Task: estimate the DFT (PBEsol) result for Mo₃NbW (No. 42) (biaxially strained by +1% in the (001) plane).
Answer: density of states within about 0.2 eV of the Fermi level 0.511 states/eV per atom and mean in-plane stress, positive in tension 4.135 GPa

Q: What does PET-OMAD-S (machine-learned potential) give for AgAuGa₄ (No. 31) (biaxially strained by -0.8% in the (010) plane) (remark: doubtful: it relaxed to a cell whose proportions differ from the given one's by over 8%)?
A: The energy relative to the unstrained cell is 0.528 meV/atom and the mean in-plane stress, positive in tension is -0.574 GPa.

Task: estimate the r2SCAN meta-GGA result for Ba₃Hf₂O₉Zr (No. 164).
Answer: energy of formation -3.6 eV per atom

Task: estimate the GW (G0W0 from PBE) result for rutile germania.
Answer: theoretical smallest direct gap 3.502 eV
In experiments on it, the band gap is 4.68 eV (rutile, 10 K, optical absorption).

Task: estimate the DFT-LDA result for GaInSb₂ (No. 156) (uniaxially strained by -2.4% along [11-20]).
Answer: energy relative to the unstrained cell 3.926 meV/atom and uniaxial stress, positive in tension -1.774 GPa

Q: What does PBE+D3(BJ) give for rock-salt lanthanum phosphide (No. 225) (biaxially strained by +1.5% in the (001) plane)?
A: The volume is 28 Å³ per atom.
As measured, unstrained LaP (Fm-3m) has a volume of 27.18 Å³/atom (diffraction).

Task: estimate the DFT (PBE) result for Al₃GaO₈Zn₂ (No. 8) (remark: doubtful).
Answer: hole mass (harmonic mean over directions) 1.853 m_e

Q: What does DFT (PBE) give for Mo₂N₃Ta (No. 164) (biaxially strained by +1.5% in the (10-10) plane)?
A: The theoretical band gap is 0.0 eV.

Task: estimate the r2SCAN meta-GGA result for LaScSi2O7 (C2) (+2.4% biaxial strain in the (010) plane).
Answer: lattice constant a 7.108 Å, lattice constant b 8.591 Å, lattice constant c 4.788 Å, density 4.064 g/cm³, mean distance to the nearest neighbour 1.745 Å and shortest distance from O to its first shell of neighbours 1.623 Å

Q: What does DFT (PBE) give for a sheet of Ga2SeS (-1% uniaxial strain along a shortest lattice vector)?
A: The energy relative to the unstrained cell is 0.793 meV/atom and the uniaxial stress, positive in tension is -0.727 N/m.

Q: What does r2SCAN meta-GGA give for scandium tantalate (No. 36) (uniaxially strained by +1.2% along [100])?
A: The lattice constant a is 3.778 Å, the lattice constant b is 15.51 Å, the lattice constant c is 5.216 Å, the density is 6.300 g/cm³, the mean distance to the nearest neighbour is 1.963 Å and the shortest distance from Sc to its first shell of neighbours is 2.084 Å.

Task: estimate the DFT (PBEsol) result for Ba₂CaO₉Zr₃ (No. 65).
Answer: volume 14 Å³ per atom

Q: What does DFT-LDA give for AlCNa₃Se (No. 46) (biaxially strained by +2% in the (001) plane)?
A: The hole mass (harmonic mean over directions) is 1.756 m_e.

Q: What does DFT (PBEsol) give for AlGa₂InO₆ (No. 8) (biaxially strained by +0.8% in the (001) plane)?
A: The mean electron mass is 0.25 electron masses.

Task: estimate the DFT (PBE) result for cubic BaSi2 (P4132).
Answer: lowest optical phonon at the zone centre (negative if imaginary) 54.22 cm⁻¹

Q: What does DFT (PBE) give for CoNiSi2As2 (R3m) (+2.4% shear strain between [1-100] and [11-20])?
A: The theoretical band gap is 0.0 eV.

Task: estimate the DFT (PBEsol) result for zinc aluminate (No. 227) (lattice fixed to that of CdAl₂O₄).
Answer: lowest optical phonon at the zone centre (negative if imaginary) 168.2 cm⁻¹

Task: estimate the PET-OMat-S (machine-learned potential) result for Cd₂ClP (No. 160).
Answer: volume 29 Å³ per atom

Task: estimate the DFT (PBE) result for C₂SiSn (No. 156).
Answer: theoretical smallest direct gap 1.975 eV

Q: What does SevenNet-0 (machine-learned potential) give for Co₂MnPt (No. 47) (remark: not the ground state; doubtful: it relaxed to a cell whose proportions differ from the given one's by over 8%; without LO-TO splitting)?
A: The top optical phonon is 229 cm⁻¹.

Task: estimate the rev-vdW-DF2 result for SiBr3 (C2/m) (+3.38% shear strain between [100] and [010]).
Answer: theoretical smallest direct gap 3.824 eV

Q: What does PBE+U give for Ba2MnV2O9 (P21)?
A: The net moment is 0.2 μB per atom.

Task: estimate the MACE-MPA-0 (machine-learned potential) result for Cd2InSbO2 (I4/mmm) (remark: without LO-TO splitting).
Answer: top optical phonon 370 cm⁻¹

Task: estimate the PBE+D3(BJ) result for Sn4S3Se5 (Cm) (+2% biaxial strain in the (100) plane) (remark: doubtful).
Answer: hole mass (harmonic mean over directions) 0.687 m_e

Task: estimate the DFT (PBE) result for Cd₄S₃SnTe₂ (No. 107).
Answer: density of states within about 0.2 eV of the Fermi level 0.164 states/eV per atom

Task: estimate the GFN1-xTB (tight binding) result for SSeZr (No. 8).
Answer: volume 25 Å³ per atom

Task: estimate the r2SCAN meta-GGA result for palladium ditelluride (No. 164) (P = 2 GPa).
Answer: density of states within about 0.2 eV of the Fermi level 0.463 states/eV per atom, mean Fermi velocity 6.878 10⁵ m/s and melting point 1047 K
In experiments on PdTe2 (P-3m1) at ambient pressure, the melting point is 1025 K.

Q: What does HSE06 hybrid DFT give for Pb2ZrSnO6 (Amm2)?
A: The theoretical band gap is 3.7 eV.

Q: What does DFT (PBEsol) give for As₄Ga₄ScTa₂Y (No. 21) (uniaxially strained by +1% along [100])?
A: The longest distance from Y to its first shell of neighbours is 3.426 Å and the mean transverse strain is -0.144 %.

Q: What does LAK give for a sheet of BiSbSTe2 (remark: doubtful)?
A: The ionization potential is 6.2 eV.

Task: estimate the DFT-LDA result for GeSc₂SiV₂ (No. 99).
Answer: net moment 0.0 μB per atom

Q: What does MACE-MPA-0 (machine-learned potential) give for GeN₄Si₂ (No. 11)?
A: The volume is 11 Å³ per atom.